In2CaGe2 (P-3m1) by HSE06 hybrid DFT (remark: doubtful: it includes the strain energy of another functional's geometry) → enthalpy of formation -0.30 eV/atom
barium tetrafluorobromate (BaBr2F8) (I-4), S replacing F (SF) (site 2 of 4), 1 in every 32 substituted by r2SCAN meta-GGA → substitution energy E_sub 3.67 eV
cadmium telluride (CdTe) (Pnma), (100) facet, 14.1 Å slab by PBEsol+D3(BJ) (remark: doubtful: it includes the strain energy of another functional's geometry) → surface energy σ 0.29 J/m²
Th3P4-type La3Te4 by SOGGA → density of states within about 0.4 eV of the Fermi energy 0.780 states/eV per atom
ZnCaBaP2 (Cmc2_1) by r2SCAN+rVV10 → m_e* 0.33 m₀
Bi2SrO4 (R-3m), Pb replacing Bi (PbBi), 1 in every 8 substituted by r2SCAN+D3(BJ) → cell parameter a 3.961 Å, lattice parameter c 29.53 Å, average distance from the dopant site to its nearest neighbor 2.061 Å, relative change in mean atomic volume -0.261 %
TiCu4Te4 (I-42m) by revPBE0 → onset of the high-absorption region (α ≥ 10/μm) 2.715 eV, reflectivity R(λ = 589 nm) 31.23 %, refractive index at a wavelength of 589 nm 3.534, extinction coefficient at 589 nm 0.000, refractive index at a wavelength of 193 nm 2.804, extinction coefficient at 193 nm 2.151
InFeHf2 (P4/mmm), Co replacing Fe (CoFe), 12.5% Co doping by GGA-PBEsol → density of states within about 0.4 eV of the Fermi energy 0.904 states/eV per atom, degree of spin polarisation around E_F 5.25 %, total spin moment m_s of the cell 1.579 μ_B, largest on-site spin moment 0.756 μ_B
Hf3ZrIn3 (P63/m), (0001) surface, 12.5 Å film by r2SCAN meta-GGA → work function 4.18 eV
MoCu2Te4 (I-4), neutral Mo antisite on the Cu site (MoCu), 35-atom supercell, referenced to the pure elements by HSE06 hybrid DFT (remark: doubtful: it includes the strain energy of another functional's geometry) → formation enthalpy 1.02 eV
Ni4TaZrSi4 (Cmmm) by GGA-PBEsol → atomic volume 13.0 Å^3/atom
Ti2ZrTe6 (P-31m), In replacing Ti (InTi), 1 in every 6 substituted by HSE06 hybrid DFT → density of states within about 0.4 eV of the Fermi energy 0.213 states/eV per atom
W4CoCuAl10 (P4/mmm) by PBEsol+DMFT → max. long-lived d moment (PM state) 1.102 μ_B, largest instantaneous d-shell magnetic moment 1.647 μ_B
ordered Cd0.5Zn0.5S (F-43m) by HSE06 hybrid DFT → cell parameter a 8.004 Å, lattice parameter c 11.32 Å
tungsten digermanide (WGe2) (P6_222) by PET-OMAD-S (machine-learned potential) → shear modulus (VRH average) 109.7 GPa, isotropic Young's modulus in the Voigt–Reuss–Hill (VRH) scheme 275.4 GPa, C11 327.4 GPa, C12 87.80 GPa, C13 131.4 GPa, C33 336.5 GPa
2H-zinc sulphide by GGA-PBEsol → atomic volume 19.2 Å^3/atom [experiment: volume = 19.81 Å³/atom (diffraction)]
Ni2TiZrGe2 (R3m) by MACE-MPA-0 (machine-learned potential) → atomic volume 16.1 Å^3/atom
InGa5N6 (C2) by GGA-PBEsol → atomic volume 12.0 Å^3/atom
Al2B2PAs3 (P1) by M06-SX → calculated energy band gap 1.24 eV
AlRh2Mg(110) slab (P4/mmm), 8.5 Å slab by WC → work function 4.29 eV
Sn4SrSe5 (C2/m), Sb replacing Se (SbSe) (site 2 of 3), 1 in every 15 substituted by mBJ → calculated gap between the highest occupied and lowest unoccupied levels 0.000 eV
PdAg2GaF6 (P-1), (110) surface, 6.5 Å film by DFT-LDA → density of states within about 0.2 eV of the Fermi energy 0.498 states/eV per atom
Ga6As5Sb (Pm), neutral Ga vacancy (site 6 of 6), 48-atom cell, from the pure elements by GGA-PBEsol (remark: doubtful) → formation enthalpy 2.51 eV
BiLi3O4 (P2/c), F replacing O (FO) (6-fold site), 12.5% F doping by HSE06 hybrid DFT → calculated largest gap near E_F 1.685 eV, calculated gap between the highest occupied and lowest unoccupied levels 0.721 eV, total spin moment m_s of the cell 0.996 μ_B, largest on-site spin moment 0.239 μ_B